Computed values

[HSE03] rhombohedral LiNaNb2O6 in R3: computed band gap = 4.38 eV
[PBE] monoclinic InLa2O6Sc in P21/c, applied [010]–[001] shear of +3.38%: mean electron effective mass = 0.59 m_e
[PBEsol] tetragonal Au4V in I4/m, ε_biax = +2.4% in the (110) plane: density of states within about 0.2 eV of the Fermi level = 0.942 states/eV per atom, spin polarisation near the Fermi level = 69.27 %, largest spin moment on one atom = 1.742 μB, energy relative to the unstrained cell = 10.62 meV/atom, mean in-plane stress, positive in tension = 4.126 GPa; vs expt.: unstrained Au4V (I4/m): ordered moment 1 μB (for V, pulsed-field magnetization)
[PBE] orthorhombic Ga2InSb3 in Imm2: lattice constant a = 4.479 Å, lattice constant b = 13.45 Å, lattice constant c = 6.351 Å, density = 5.380 g/cm³, mean distance to the nearest neighbour = 2.713 Å
[PBEsol] cubic MnZn3 in Pm-3m (remark: not the ground state): bulk modulus = 103 GPa
[PBE] LuTiSeO6 in P312, at 4 GPa: change in volume = -2.559 %
[PBEsol] tetragonal BaCl2O2Zr in P4mm, P = 8 GPa: mean electron effective mass = 0.69 m_e
[PET-OMAD-S (machine-learned potential)] cubic Ga3N4Y in Pm-3m: volume = 11.0 Å³/atom
[LDA] zinc-blende indium(III) phosphide: volume = 24.6 Å³/atom; vs expt.: volume 25.27 Å³/atom (diffraction)
[MACE-MPA-0 (machine-learned potential)] rhombohedral C3MoNb2Ta in R3m: elastic constant C44 = 49.88 GPa
[PBE] cubic BNi2W4 in Fd-3m: net magnetic moment = 0.00 μB/atom
[CHGNet 0.3.0 (machine-learned potential)] Sr2TiCoO6 in P4/mmm: volume = 11.8 Å³/atom
[PBEsol] B2NP, freestanding sheet, uniaxial ε = -0.8% along the shortest lattice translation: hole mass (harmonic mean over directions) = 0.300 m_e, energy relative to the unstrained cell = 1.212 meV/atom, uniaxial stress, positive in tension = -1.358 N/m
[AM05] hexagonal bismuth antimonide (BiSb) in P63mc: energy relative to the R3m structure = 155.9 meV/atom
[LDA] HfSnO4 in P21/m, on the lattice of HfTiO4: computed smallest direct gap = 3.127 eV
[mBJ] tetragonal NbO6Pb2Y in P4/mmm (remark: doubtful): hole mass (harmonic mean over directions) = 0.788 m_e
[PBE] MoCoZn2 in P4/mmm: net magnetic moment = 0.43 μB/atom
[PBEsol] tetragonal AlLa2O6Sc in I4/m: mean electron effective mass = 0.67 m_e
[r2SCAN] rhombohedral Cu2O24P6TeTi3 in R3: lattice constant a = 8.662 Å, lattice constant c = 21.15 Å, density = 3.509 g/cm³, mean distance to the nearest neighbour = 1.620 Å, shortest distance from Cu to its first shell of neighbours = 2.207 Å, longest distance from Cu to its first shell of neighbours = 2.370 Å
[PBEsol] hexagonal indium monoiodide (InI) in P63/mmc: energy relative to the Cmcm structure = 123.7 meV/atom
[PBEsol] monoclinic Al3InMg3O12Sc2 in Cm, ε_biax = +0.5% in the (001) plane: computed band gap = 3.55 eV
[SevenNet-l3i5+D3(BJ) (machine-learned potential)] Cu2ScAlO4 in P2/m: shear modulus (Hill average) = 54.66 GPa, Young's modulus (Hill average) = 147.1 GPa, Poisson's ratio (Hill average) = 0.346, longitudinal speed of sound in a polycrystal = 6.928 km/s, transverse speed of sound in a polycrystal = 3.365 km/s, elastic Debye temperature = 501.5 K
[PBE+U] orthorhombic CsLiMnO3 in Cmcm: lattice constant a = 5.505 Å, lattice constant b = 13.41 Å, lattice constant c = 5.446 Å
[MACE-MPA-0 (machine-learned potential)] tetragonal BaCaO6Ti2 in P4mm, ε_biax = -1% in the (001) plane: volume = 13.2 Å³/atom